First-principles data

Crystal; Space group; System; Theory; Remark; Result; experiment
tetragonal CdNi6V; P4/mmm; -; PBEsol+SOC; -; density of states within about 0.2 eV of the Fermi level 0.916 states/eV per atom; -
tetragonal CuNb5; P4/mmm; -; DFT-PBEsol; -; "density of states within about 0.2 eV of the Fermi level 0.969 states/eV per atom; shear modulus (Hill average) 43.20 GPa; Young's modulus (Hill average) 120.1 GPa; elastic constant C11 247.0 GPa; elastic constant C12 165.7 GPa; elastic constant C13 136.3 GPa"; -
CsLiWO4; I-4; -; DFT-r2SCAN; -; theoretical band gap 5.31 eV; -
rhombohedral ordered Hg0.4Zn0.6S; R3m; -; DFT-r2SCAN; -; formation energy -0.65 eV per atom; -
tetragonal AgAl2CuS4; I-42m; -; DFT (LDA); -; bulk modulus 91 GPa; -
Mg2NiN2; C2/m; +3% biaxial strain in the (001) plane, other dimensions held; vdW-DF-cx; -; density of states within about 0.2 eV of the Fermi level 0.223 states/eV per atom; -
triclinic Al2Be2NP5Si2; P1; -; DFT-r2SCAN; doubtful: differences from other cells or methods may come from unequal k-meshes, smearings or other settings; static dielectric constant 11.4; -
tetragonal ordered CdSe0.25Te0.75; I-42m; -; Stillinger-Weber (force field); -; volume 32.3 Å³ per atom; -
tetragonal InPt6Ti; P4/mmm; -; DFT-HSE06; -; theoretical band gap 0.00 eV; -
orthorhombic Pt2Ta; Immm; pressurized to 12 GPa; WC; -; "density of states within about 0.2 eV of the Fermi level 0.487 states/eV per atom; mean Fermi velocity 6.447 10⁵ m/s"; -
tetragonal BaO; P4_2/mnm; -; DFT-HSE06; -; theoretical smallest direct gap 3.161 eV; BaO (NaCl type, Fm-3m): smallest direct gap 3.98 eV (single crystal, 2 K, direct gap at X point)
orthorhombic ordered Rb0.75K0.25H; Cmmm; -; DFT-r2SCAN; -; "lattice constant a 8.380 Å; lattice constant b 11.84 Å; lattice constant c 4.185 Å; density 2.395 g/cm³; mean distance to the nearest neighbour 2.936 Å; mean distance from Rb to its 6 nearest neighbours 2.978 Å"; -
BaSrCa2O2Te2; P3m1; +3.6% biaxial strain in the (0001) plane, other dimensions held; B3PW91; -; theoretical band gap 3.27 eV; -
rock-salt AlSb; -; -; DFT-r2SCAN; -; "lattice constant a 5.726 Å; density 5.263 g/cm³; mean distance to the nearest neighbour 2.863 Å; mean distance from Sb to its 6 nearest neighbours 2.863 Å"; AlSb (F-43m): density 4.18 g/cm³ (solid at its melting point)
TaNbSi3C5; P3m1; at 4.5 GPa; DFT-r2SCAN; -; change in volume -2.062 %; -
trigonal ordered Mg0.125Cd0.875Te; P3m1; -; mBEEF; doubtful: it includes the strain energy of another functional's geometry; formation energy -0.61 eV per atom; -
Mg2Sc6O; Fm-3m; -; MACE-MPA-0 (machine-learned potential); -; bulk modulus 71 GPa; -
Li3AgCl4; I-42m; -; HISS; -; theoretical smallest direct gap 5.880 eV; -
cubic MgO; Fm-3m; under biaxial strain of +3.6% in the (110) plane, other dimensions fixed; DFT-r2SCAN; -; "energy relative to the unstrained cell 29.26 meV/atom; mean in-plane stress, positive in tension 13.54 GPa"; -
cubic AuClLi2; Fm-3m; -; DFT-HSE06; -; volume 18.5 Å³ per atom; -
orthorhombic B4NP3; Imm2; -; r2SCAN+rVV10; -; mean electron effective mass 0.38 electron masses; -
tetragonal SbScTe; P4/nmm; -; rSCAN; -; volume 27.6 Å³ per atom; -
cubic F3Mn; Pm-3m; -; DFT-r2SCAN; -; volume 14.0 Å³ per atom; F3Mn (C2/c): volume 12.55 Å³/atom (diffraction)
rhombohedral Cd3HgS3Se; R3m; -; MS-B86bl; -; mean electron effective mass 0.09 electron masses; -
orthorhombic Al4As3N; Amm2; ε_biax = +1% in the (010) plane; PET-OMAD-S (machine-learned potential); without LO-TO splitting; highest zone-center phonon frequency 546 cm⁻¹; -
half-Heusler RhSbTi; -; -; DFT-HSE06; doubtful: it includes the strain energy of another functional's geometry; formation energy -1.08 eV per atom; -
orthorhombic KLi2P; Pmmn; -; DFT-PBEsol; -; "shear modulus (Hill average) 15.08 GPa; Young's modulus (Hill average) 37.42 GPa; Poisson's ratio (Hill average) 0.240; longitudinal speed of sound in a polycrystal 5.183 km/s; transverse speed of sound in a polycrystal 3.029 km/s"; -
KRhO2; P63/mmc; -; DFT-PBEsol; -; volume 12.5 Å³ per atom; -
tetragonal AgGa2Sc3; P4/mmm; -; DFT-HSE06; -; lowest optical phonon at the zone centre (negative if imaginary) 84.53 cm⁻¹; -
tetragonal Al2TaZn; I4/mmm; -; SevenNet-l3i5 (machine-learned potential); -; volume 15.6 Å³ per atom; -
hexagonal AlHfSi; P-62m; -; DFT-r2SCAN; -; "density 7.893 g/cm³; mean distance to the nearest neighbour 2.577 Å; lattice constant a 6.745 Å; lattice constant c 3.741 Å; mean distance from the Hf site to its 11 nearest neighbours 2.890 Å"; -
orthorhombic HfSi2TaW2; Fmm2; -; HSE12s; -; volume 15.5 Å³ per atom; -